Computed values

compound & symmetry & method & high-frequency dielectric constant ε_∞ (r2SCAN) & expt. \\
\hline
RaPb2TeSe2 & Cmcm & r2SCAN & 10.56 & - \\
HgPdO2 & C2/m & r2SCAN & 8.21 & - \\
Mg11CdZn12O24 & Pm & r2SCAN & 3.48 & - \\
BeGaBr3 & P21/c & r2SCAN & 3.66 & - \\
ZnV2O6 (zinc vanadium oxide) & C2/m & r2SCAN & 4.84 & - \\
Cu3PS4 & Pmn21 & r2SCAN & 8.64 & - \\
YSiTe3 & P-31m & r2SCAN & 8.99 & - \\
Ca2SiSe4 & Fd-3m & r2SCAN & 6.09 & - \\
K9Hg5TlTe5 (potassium mercury thallium telluride) & I-4 & r2SCAN & 6.83 & - \\
SrCaHf2O6 (strontium calcium hafnium oxide) & Pmc21 & r2SCAN & 4.09 & - \\
Cs4MgS3 (cesium magnesium sulfide) & P-1 & r2SCAN & 3.74 & - \\
rutile GeO2 & P42/mnm & r2SCAN & 4.03 & electronic permittivity = 4.1 (in the basal plane) \\
Li2MgZnP2 & I-42d & r2SCAN & 7.38 & - \\
Al2Ag2TeS3 & C2 & r2SCAN & 5.89 & - \\
kesterite Cu2ZnSiS4 & I-4 & r2SCAN & 6.82 & - \\
In4Zn3CdGe4N12 & P1 & r2SCAN & 6.39 & - \\